First-principles data

WZr2Si2 (P4/mbm) by DFT-r2SCAN => volume per atom 17.0 Å3/atom
Rb3NaNb4(PO4)8 (P1) by DFT-HSE06 => volume per atom 16.4 Å3/atom
Al27Cu9As18Se17S (Pmm2) by r²SCANh => volume per atom 22.1 Å3/atom
La2CaS2F4 (I4/mmm) by DFT-r2SCAN => volume per atom 17.2 Å3/atom
Er3Sb2Se (Immm) by DFT-r2SCAN => volume per atom 26.9 Å3/atom
CuSi8As8S7 (P1) by r²SCAN+rVV10 => volume per atom 22.1 Å3/atom
AlCdAg2Te4 (I-42m), non-spin-polarized by r²SCAN+rVV10 => volume per atom 31.4 Å3/atom
Ga3Ir (P42/mnm) by DFT-r2SCAN => volume per atom 17.6 Å3/atom
beta-germanium nitride, non-spin-polarized by DFT-r2SCAN => volume per atom 12.3 Å3/atom
HfVB4 (P6/mmm) by DFT-PBEsol => volume per atom 8.7 Å3/atom
tetragonal yttrium phosphate by DFT-r2SCAN => volume per atom 12.0 Å3/atom [experiment: volume 11.90 Å³/atom (diffraction)]
Hf2ZrN4 (Cmcm) by DFT-HSE06 => volume per atom 11.9 Å3/atom